Simulation summary

[r2SCAN+rVV10] MgMoTeO6 (P21212): V/N = 12.9 Å³ per atom; vs expt.: volume = 13.12 Å³/atom (296 K, diffraction)
[r²SCAN] triclinic NaLiCuOF2 (P1, #1): V/N = 10.1 Å³ per atom
[r²SCAN] monoclinic Sr2ZnO2(SeO4) (P2_1/c, #14): V/N = 15.3 Å³ per atom
[r2SCAN+U] orthorhombic ordered CuGe0.5Si0.5O3 (Pmma, #51): V/N = 11.8 Å³ per atom
[r2SCAN+U] tetragonal Cu3Co9O16 (P-4, #81): V/N = 9.7 Å³ per atom
[HSEsol] cubic CsNa3TiS4 (P-43m, #215): V/N = 33.1 Å³ per atom
[r2SCAN+U] trigonal Cu3Co4O7 (P-3m1, #164): V/N = 10.1 Å³ per atom
[r²SCAN] rhombohedral BiAlO3: V/N = 11.1 Å³ per atom